Computed values

RbNa3Pt2C4 (space group P21/m); r2SCAN+rVV10; bulk modulus: 52 GPa
YbCu2O2 (ytterbium copper oxide) (space group I41/amd); r2SCAN; bulk modulus: 102 GPa
VFeB3 (vanadium iron boride) (space group Cmcm); r2SCAN; bulk modulus: 277 GPa
CaVMoO6 (space group Cm); r2SCAN; bulk modulus: 103 GPa
VN (vanadium nitride) (space group P63/mmc); r2SCAN; bulk modulus: 353 GPa; vs experiment: VN (Fm-3m): bulk modulus = 267.7 GPa (film, from elastic constants measured by line-focus acoustic microscopy)
CuRhF6 (space group R-3); r2SCAN; bulk modulus: 55 GPa
ordered PtSe0.75S0.25 (space group P-42m); r2SCAN+rVV10; bulk modulus: 128 GPa
CsCaP3O9 (space group Pnma); r2SCAN+rVV10; bulk modulus: 35 GPa
PbCdO3 (lead cadmium oxide) (space group R-3); r2SCAN+rVV10; bulk modulus: 135 GPa
cubic RbCdCl3 (space group Pm-3m); r2SCAN; bulk modulus: 36 GPa
RbAlO2 (rubidium aluminum oxide) (space group Fd-3m); r2SCAN; bulk modulus: 101 GPa
Gd2Fe6Be11 intermetallic (space group R-3m); r2SCAN; bulk modulus: 110 GPa